{"compound": "Nb4P5", "space_group": "I4/m", "system": "ε_biax = +1% in the (001) plane, all other strains zero", "method": "DFT (PBEsol)", "computed band gap [eV]": 0.00}
{"compound": "Cr2FeGaN", "space_group": "P4/mmm", "system": "biaxially strained by +1.2% in the (001) plane", "method": "HSE06 hybrid DFT", "remark": "doubtful: the result may owe much to the strain of another method's geometry", "density of states within about 0.2 eV of the Fermi level [states/eV per atom]": 0.235, "spin polarisation near the Fermi level [%]": -25.50}
{"compound": "YCuGeS3", "space_group": "P21/m", "method": "r2SCAN meta-GGA", "formation energy [eV per atom]": -1.14}
{"compound": "Mg2LaTaO6", "space_group": "R3", "method": "DFT (PBEsol)", "lowest optical phonon at the zone centre (negative if imaginary) [cm⁻¹]": 112.9, "mean electronic relative permittivity": 4.351, "long-wavelength refractive index (mean over directions)": 2.086, "birefringence (extraordinary less ordinary index)": -0.071}
{"compound": "C7H6N4Se", "space_group": "P-1", "method": "optB88-vdW", "remark": "doubtful", "electron effective mass [electron masses]": 4.66}
{"compound": "W3VS7Te", "space_group": "P3m1", "system": "spins alternating (0001) planes", "method": "r2SCAN+D3(BJ)", "magnetic moment [μB per atom]": 0.00}
{"compound": "TiPdGe", "space_group": "Pnma", "system": "under an applied pressure of 5 GPa", "method": "r2SCAN meta-GGA", "volume [Å³ per atom]": 15.1, "lab value": "TiPdGe (P-62m) at ambient pressure: volume = 15.52 Å³/atom (293 K, diffraction)"}
{"compound": "Ba2Zn2GeSn", "space_group": "P-6m2", "system": "uniaxial strain ∥ [0001]: +3%", "method": "SevenNet-l3i5 (machine-learned potential)", "energy relative to the unstrained cell [meV/atom]": 2.464, "uniaxial stress, positive in tension [GPa]": 0.881}
{"compound": "La2AlInO6", "space_group": "R-3", "method": "TASK", "computed band gap [eV]": 5.76}
{"compound": "Pd4AgGa", "space_group": "Cmmm", "method": "DFT (PBEsol)", "formation energy [eV per atom]": -0.30}
{"compound": "ordered Hf0.5Zr0.5S", "space_group": "Pmma", "method": "vdW-DF3-opt2", "formation energy [eV per atom]": -1.71}
{"compound": "Fe3O4", "space_group": "Cmcm", "system": "under an applied pressure of 10 GPa", "method": "r2SCAN meta-GGA", "remark": "not the ground state", "density of states within about 0.4 eV of the Fermi level [states/eV per atom]": 0.321, "spin polarisation near the Fermi level [%]": -86.21, "largest spin moment on one atom [μB]": 4.038, "lab value": "Fe3O4 (Fd-3m) at ambient pressure: ordered moment = 3.82 μB (single crystal, for Fe, 298 K, A (tetrahedral) site, 1.2% Ti, room temperature uncertain)"}